| Crystal | Space group | Case | Theory | Remark | Result | expt. |
|---|---|---|---|---|---|---|
| smithsonite (ZnCO₃) | - | -3% biaxial strain in the (10-10) plane | DFT-PBE | - | unit-cell parameter c 14.83 angstrom; calculated density 4.409 g/cm³; mean distance to the closest neighbouring atom 1.448 angstrom; shortest Zn–neighbor distance in the first coordination shell 2.070 angstrom; longest Zn–X distance (X = first-shell neighbor) 2.165 angstrom | unstrained ZnCO3 (smithsonite, R-3c): a = 4.66, c = 15.02 Å, density = 4.4 g/cm³ |
| RuNbO₄ | Cmmm, no. 65 | - | PET-OMat-S (machine-learned potential) | - | lowest optical phonon frequency at Γ (imaginary shown as negative) -94.37 cm^-1 | - |
| GeSi2O6 | C2 | -2% uniaxial strain along [001] | HSE06@PBE | - | calculated energy band gap 6.48 eV | - |
| rutile TiO₂ | - | - | DFT-PBEsol | without LO-TO splitting | ω_max(Γ) 794 cm^-1 | highest zone-centre phonon = 24.78 THz (rutile, B2g mode, Raman scattering) |
| InS | - | isolated sheet, +0.75% uniaxial strain in its plane, at right angles to a shortest lattice vector | PET-OMAD-S (machine-learned potential) | without LO-TO splitting | ω_max(Γ) 287 cm^-1 | - |
| Sn₂SbTaO₆ | Pmm2, no. 25 | - | SevenNet-0 (machine-learned potential) | without LO-TO splitting | ω_max(Γ) 833 cm^-1 | - |
| Co₂ZrSnH₆ | Amm2, no. 38 | spins alternating (100) planes | DFT (LDA) | doubtful: it includes the strain energy of another functional's geometry | energy difference ΔE relative to the calculation started from ferromagnetic (FM) order 0.03 meV per Co atom | - |
| sinoite (Si₂N₂O) | - | -1% uniaxial strain along [100] | DFT-PBE | - | volume 12.1 Å³ per atom | unstrained Si2N2O (Cmc21): volume = 11.76 Å³/atom (diffraction) |
| SnMgO2 | P4mm | at 2 GPa | RPBE+D3 | - | volume 16.0 Å³ per atom | - |
| Al₂BN₃ | P6₃mc, no. 186 | at 4 GPa | DFT-PBEsol | - | calculated minimum vertical band gap 4.679 eV | - |
| ordered Ga₁.₅Al₀.₅NP | Cmm2, no. 35 | +2.4% biaxial strain in the (001) plane | MACE-MPA-0 (machine-learned potential) | - | volume 16.0 Å³ per atom | - |
| ordered WS₁.₅Se₀.₅ | P3m1, no. 156 | +3% uniaxial strain along [11-20], other dimensions held | DFT (LDA) | - | E_strain 11.44 meV atom⁻¹; stress along the uniaxial loading direction (positive for tension) 6.619 GPa | - |
| SrZrPd₂Sb₂ | R3m, no. 160 | - | LAK | - | volume 25.7 Å³ per atom | - |
| R8 Si | R-3, no. 148 | - | DFT-PBEsol | - | bulk modulus B 86 GPa | bulk modulus = 108 GPa (Si-XII (r8), pressure derivative fixed at 5, compression) |
| Na2CaOF2 | P4/mmm | -0.5% biaxial strain in the (001) plane | DFT-PBEsol | - | lattice parameter a 4.624 angstrom; unit-cell parameter c 4.563 angstrom; calculated density 2.384 g/cm³; mean distance to the closest neighbouring atom 2.281 angstrom; shortest O–neighbor distance in the first coordination shell 2.281 angstrom; longest O–X distance (X = first-shell neighbor) 2.312 angstrom | - |
| CaHfMoO₆ | F-43m, no. 216 | - | DFT-PBE | - | electron effective mass m* 0.45 m_0 | - |
| Na2YAuCl6 | Fm-3m | - | DFT-PBE | - | formation energy from the elements -1.47 eV/atom | - |
| SrAl2HfO6 | R32 | at 16 GPa | DFT-PBEsol | doubtful | hole effective mass (harmonic mean over directions) 1.001 m_0 | - |
| layered hexagonal AlN | - | +2.4% uniaxial strain along [0001] | GW (G0W0 from PBE) | - | calculated energy band gap 4.54 eV | unstrained AlN (hexagonal): band gap = 6.2 eV (300 K, direct) |
| Al₂NP | Ima2, no. 46 | - | AM05 | doubtful: it includes the strain energy of another functional's geometry | ΔE relative to the R3m configuration -26.82 meV atom⁻¹ | - |
| Sc3AlN | Pm-3m | - | WC | - | density of electronic states g(E) within roughly 0.2 eV on either side of the Fermi level 0.459 states/eV per atom | - |
| Ti3O5 | C2/m | -1% biaxial strain in the (100) plane | SCAN | - | calculated energy band gap 0.00 eV | unstrained Ti3O5 (C2/m): band gap = 0.14 eV |
| LiMg₆InO₈ | P4/mmm, no. 123 | -0.75% biaxial strain in the (110) plane | DFT-PBE | - | calculated minimum vertical band gap 2.663 eV | - |
| Ga₃Al₂InSb₆ | Cm, no. 8 | +1.6% uniaxial strain along [100] | PBEsol+D3 | - | density of electronic states g(E) within roughly 0.4 eV on either side of the Fermi level 0.409 states/eV per atom | - |
| Hf₂TiO₆ | P-3m1, no. 164 | - | DFT-r2SCAN | - | volume 10.3 Å³ per atom | - |
| fcc Ca | - | -1% uniaxial strain along [001] | DFT-PBE | - | density of electronic states g(E) within roughly 0.2 eV on either side of the Fermi level 1.307 states/eV per atom; E_strain 0.105 meV atom⁻¹; stress along the uniaxial loading direction (positive for tension) -0.072 GPa | - |
| HfTi₂VO₈ | Cm, no. 8 | +3% biaxial strain in the (001) plane, other dimensions held | SevenNet-0+D3(BJ) (machine-learned potential) | - | E_strain 23.29 meV atom⁻¹; average in-plane stress (tensile positive) 9.052 GPa | - |
| ordered Mg₀.₈₇₅Zn₀.₁₂₅Se | Cmmm, no. 65 | - | DFT-PBEsol | without LO-TO splitting | ω_max(Γ) 322 cm^-1 | - |
| TiAl₃ | I4/mmm, no. 139 | on the lattice of CuAl3 | DFT-PBEsol | - | in-plane ρ0 × λ (⊥ c) 13.85 10⁻¹⁶ Ω m²; ρλ along the c-axis 11.05 10⁻¹⁶ Ω m² | - |
| Cu2Ag5In3 | Pm | - | PBE+D3 | - | density of electronic states g(E) within roughly 0.2 eV on either side of the Fermi level 0.334 states/eV per atom | - |
| V₂WTa | Fm-3m, no. 225 | - | vdW-DF | - | stiffness matrix element C44 40.84 GPa; ν_VRH 0.390; vL (polycrystal) 4.740 km/s; transverse sound velocity vt of the polycrystalline aggregate 2.012 km/s; Debye temperature ΘD from the average sound velocity 270.4 K | - |
| Pb₂CGe | Cm, no. 8 | - | SevenNet-l3i5 (machine-learned potential) | - | formation energy from the elements 0.94 eV/atom | - |